DFT results

[SCAN0] monoclinic CsTlIn2I4 [P2/m, #10]: theoretical E_g = 3.48 eV
[HISS] monoclinic Rb2HfBr4I2 [C2/m, #12], under uniaxial strain of -2.4% in the [010] direction: theoretical E_g = 4.35 eV
[HSE06] orthorhombic Zn3STe2 [Imm2, #44]: theoretical E_g = 1.98 eV
[HSE06] ScAlWO6 [P312]: theoretical E_g = 4.30 eV
[r2SCAN+D3(BJ)-ATM] orthorhombic Nb2Pd2LiAg [Amm2, #38], keeping the Zr2Pd2LiAg lattice: theoretical E_g = 0.00 eV
[HSE06] monoclinic Cd5ZnSeS3Te2 [Cm, #8], (010) plane strained biaxially by -2%: theoretical E_g = 1.56 eV
[TASK] trigonal GaB7N8 [P3m1, #156]: theoretical E_g = 6.06 eV
[HSEsol] rhombohedral CuCNTe [R3m, #160]: theoretical E_g = 2.39 eV
[r2SCAN] orthorhombic Ti4TaV3Mn2 [Amm2, #38], under uniaxial strain of +3% in the [100] direction: theoretical E_g = 0.00 eV
[GLLB-SC] trigonal ZnHfN2 [P3m1, #156]: theoretical E_g = 3.95 eV
[HSE06] trigonal Zn4SSeTe2 [P3m1, #156]: theoretical E_g = 1.35 eV
[r2SCAN] cubic MgYAuAg [F-43m, #216]: theoretical E_g = 0.00 eV
[HSE06] triclinic AgZn2I5 [P1, #1]: theoretical E_g = 3.48 eV
[HSE06] orthorhombic NiTe2 [Pnnm, #58]: theoretical E_g = 0.00 eV [experiment: NiTe2 (P-3m1): band gap = 0 eV (a metal, no gap)]
[PBEsol] rhombohedral GdTlS2 [R-3m, #166]: theoretical E_g = 0.70 eV
[rSCAN] B4N2PAs [P3m1]: theoretical E_g = 0.00 eV